Calculated properties

monoclinic FeCo4Ge [C2/m] by HISS → average DOS within approximately ±0.2 eV of the Fermi level 0.209 states/eV per atom, spin polarisation near the Fermi level -3.09 %, highest spin moment of any atom 3.260 μ_B
Zr3PdNiCuAl3 [P-6], neutral Ni-on-Zr antisite, 27-atom cell, from the pure elements by rMS-RPBEl (remark: doubtful: it includes the strain energy of another functional's geometry) → ΔEf 2.00 eV
trigonal YZnFeO6 [P312] by r2SCAN → density 4.893 g/cm³, mean NN distance 1.899 Å, a-axis length 5.006 Å, c 4.788 Å, mean nearest-neighbour (NN) distance of zinc for a coordination number of 6 1.979 Å, mean nearest-neighbour (NN) distance of iron for a coordination number of 6 1.833 Å
double perovskite Ba2NiMoO6 by AM05 → highest spin moment of any atom 1.562 μ_B [observed: ordered moment = 2.04 μB (for Ni, by neutron diffraction, on a powder)]
orthorhombic K2VCl3F [Immm], (010)-oriented surface, 7.3 Å thin film by LDA+U (remark: not the ground state) → conduction band minimum below the vacuum level 2.00 eV
monoclinic In3GaAl2P6 [Pm] by r2SCAN → theoretical maximum bandgap in the neighbourhood of the Fermi energy 1.807 eV, theoretical occupied-unoccupied gap 1.807 eV
TiSn2PtS8 [P-3m1], Sb substituting for S (site 2 of 4), 1 in 24 by HSE06+D3(BJ) → theoretical occupied-unoccupied gap 0.000 eV
hexagonal Ta2Co3Si [P63/mmc], (10-10)-oriented surface, 8.3 Å thin film by r2SCAN → average DOS within approximately ±0.2 eV of the Fermi level 1.010 states/eV per atom